Simulation summary

Task: estimate the r2SCANh result for orthorhombic PbB4O7 in #31.
Answer: calculated smallest direct band-gap energy E_g,dir 6.26 eV

Task: estimate the HISS result for pyrochlore Y2Ti2O7 in Fd-3m (on the r2SCAN structure).
Answer: calculated smallest direct band-gap energy E_g,dir 5.32 eV

Q: What does HSE06 give for Li4GeS4 in Pnma (on the r2SCAN structure)?
A: The calculated smallest direct band-gap energy E_g,dir is 3.72 eV.
Measurements on it find a band gap of 4.13 eV (orthorhombic).

Task: estimate the HLE17 result for alpha-GaN (r2SCAN-optimized structure).
Answer: calculated smallest direct band-gap energy E_g,dir 2.43 eV
As measured, it has a band gap of 3.39 eV (2H, direct).

Q: What does PBE give for alpha-BeSO4?
A: The calculated smallest direct band-gap energy E_g,dir is 7.01 eV.

Task: estimate the DD-r2SCANH with spin-orbit coupling result for triclinic BaPd(IO3)4 in #1 (r2SCAN-optimized structure).
Answer: calculated smallest direct band-gap energy E_g,dir 4.95 eV
When BaPd(IO3)4 (P1) is measured, the band gap is 1.97 eV (UV-vis diffuse reflectance).

Q: What does r2SCANh give for rhombohedral TiF3?
A: The calculated smallest direct band-gap energy E_g,dir is 1.93 eV.

Task: estimate the DD-RSH-CAM with spin-orbit coupling result for hexagonal CaZnOS in #186 (r2SCAN-optimized structure).
Answer: calculated smallest direct band-gap energy E_g,dir 4.94 eV
As measured, it has a band gap of 3.7 eV (experimental value quoted from Sambrook et al. 2007).

Task: estimate the G0W0@HSE06 result for tetragonal Pb4Ga4GeS12 in #114 (r2SCAN-optimized structure).
Answer: calculated smallest direct band-gap energy E_g,dir 3.73 eV
As measured, Pb4Ga4GeS12 (P-421c) has a band gap of 2.28 eV (optical absorption edge).

Task: estimate the HSE06+D3 result for orthorhombic CsTmZnTe3 in #63 (remark: 4f levels left out).
Answer: calculated smallest direct band-gap energy E_g,dir 2.03 eV

Q: What does PBE give for α-BeH2?
A: The calculated smallest direct band-gap energy E_g,dir is 5.42 eV.

Q: What does B3LYP give for c-BN?
A: The calculated smallest direct band-gap energy E_g,dir is 10.92 eV.
Experimentally, BN (hexagonal (h-BN), P63/mmc) has a smallest direct gap of 6.45 eV (film, doped, 300 K, photocurrent excitation spectroscopy).